Simulation summary

- arsenic sulfoiodide (AsSI) (space group #62), +2% biaxial strain in the (001) plane: PBEsol+D3(BJ) computed smallest direct gap 1.528 eV
- In2LiGe (space group #216): DFT-PBE computed band gap 0.00 eV
- KHgSb (space group #194): PBE+D3(BJ) (remark: doubtful: it relaxed to a cell whose proportions differ from the given one's by over 8%) energy of formation -0.42 eV per atom
- aluminum antimonide (AlSb) (space group #119): DFT (r2SCAN) computed band gap 0.00 eV [experimental value: AlSb (F-43m): band gap 1.6 eV]
- CuBiTe2 (space group #62): r2SCAN+D3(BJ) (remark: doubtful: it includes the strain energy of another functional's geometry) energy of formation -0.14 eV per atom [experimental value: CuBiTe2 (phase not stated): formation enthalpy -61.3 kJ/mol (298 K, EMF)]
- In4PAs3 (space group Pmm2), +1.2% biaxial strain in the (001) plane: GFN1-xTB (tight binding) volume 27.8 Å³ per atom
- Cu2PF (space group R-3m): DFT (LDA) computed band gap 0.00 eV
- trititanium aluminide (Ti3Al) (space group #194), +1.2% shear strain between [0001] and [1-100]: HSEsol computed band gap 0.00 eV [experimental value: unstrained Ti3Al (P63/mmc): band gap 0 eV (metallic, no gap)]
- In2AlSb3 (space group C222): DFT-PBEsol volume 32.7 Å³ per atom
- SnSiO4 (space group #31), -0.75% biaxial strain in the (100) plane: DFT-PBEsol static permittivity 12.9
- TaNbCo6 (space group P4/mmm), +2.4% biaxial strain in the (100) plane: DFT (LDA) density of states within about 0.2 eV of the Fermi level 1.086 states/eV per atom, energy relative to the unstrained cell 16.74 meV/atom, mean in-plane stress, positive in tension 8.904 GPa
- cuprite (dicopper oxide), +2.4% biaxial strain in the (111) plane, other dimensions held: revPBE+D3 computed smallest direct gap 0.335 eV [experimental value: unstrained Cu2O (cuprite, Pn-3m): band gap 2.1 eV]